{"formula": "Sr2YbTaO6", "sg": "P21/c", "xc": "DFT-r2SCAN", "electron density-of-states effective mass [m0]": 22, "CB effective density of states at 300 K [per cm³]": 2.5e+21, "energy distance to the next-lowest conduction band with the same spin orientation [eV]": 0.00, "valence-band hole effective mass [m0]": 17, "valence band DOS mass [m0]": 11, "NV (300 K) [per cm³]": 9e+20}
{"formula": "Ti3N2", "sg": "R-3c", "xc": "DFT-r2SCAN", "remark": "metallic, and in good metals electrons carry most of the heat", "electronic contribution to the thermal conductivity at 300 K (Wiedemann–Franz law) [W m-1 K-1]": 17, "K/G": 1.68, "longitudinal sound velocity vL [km/s]": 9.19, "transverse elastic wave velocity vt [km/s]": 5.29, "average acoustic velocity [km/s]": 5.88, "Debye temperature (ΘD) [K]": 784, "minimum lattice thermal conductivity [W m-1 K-1]": 2.2}
{"formula": "haydeeite (Cu3Mg(OH)6Cl2)", "xc": "r2SCAN+U+rVV10", "atomic volume [Å³/atom]": 11, "measured": "volume 10.88 Å³/atom (293 K, diffraction)"}
{"formula": "C6H10N4O4", "sg": "P-1", "xc": "r2SCAN+rVV10", "bulk modulus [GPa]": 18}
{"formula": "Ti6IrSn2", "sg": "No. 189", "xc": "DFT-r2SCAN", "Ti 3d orbital occupancy per atom": 2.9, "normalized first moment of the occupied Ti 3d projected density of states about EF [eV]": -1.52, "Ir 5d orbital occupancy per atom": 7.9, "normalized first moment of the occupied Ir 5d projected density of states about EF [eV]": -3.72, "Sn 5s orbital occupancy per atom": 1.4, "normalized first moment of the occupied Sn 5s projected density of states about EF [eV]": -8.10}
{"formula": "ordered Hf0.5Zr1.5Ge", "sg": "No. 42", "xc": "DFT-r2SCAN", "average Bader volume per Hf atom [Å3]": 20.3, "average Bader volume per Zr atom [Å3]": 18.1, "average Bader volume per Ge atom [Å3]": 22.1}
{"formula": "Tl2PdCl4", "sg": "No. 123", "xc": "r2SCAN with spin–orbit coupling", "r2SCAN band gap with spin-orbit coupling [eV]": 0.95}
{"formula": "CrRhPt", "sg": "No. 12", "xc": "DFT-r2SCAN", "remark": "metallic, and in good metals electrons carry most of the heat", "K/G": 1.71, "longitudinal sound velocity vL [km/s]": 5.32, "transverse elastic wave velocity vt [km/s]": 3.05, "average acoustic velocity [km/s]": 3.39, "Debye temperature (ΘD) [K]": 419, "minimum lattice thermal conductivity [W m-1 K-1]": 1.1}
{"formula": "Na2HoMoO4(PO4)", "sg": "No. 73", "xc": "DFT-r2SCAN", "formation energy [eV per atom]": -2.7}
{"formula": "Tl3NbSe2S2", "sg": "Fmm2", "xc": "r2SCAN+rVV10", "S 3p orbital occupancy per atom": 4.5, "barycentre of the filled part of the S 3p band referenced to the valence band edge Ev [eV]": -2.24}
{"formula": "CeCu2Ge2", "sg": "No. 139", "xc": "DFT-r2SCAN", "average Bader volume per Ce atom [Å3]": 20.6, "average Bader volume per Cu atom [Å3]": 14.2, "average Bader volume per Ge atom [Å3]": 19.4}
{"formula": "YbPb2P2", "sg": "R-3m", "xc": "r2SCAN+rVV10", "formation energy [eV per atom]": -0.7}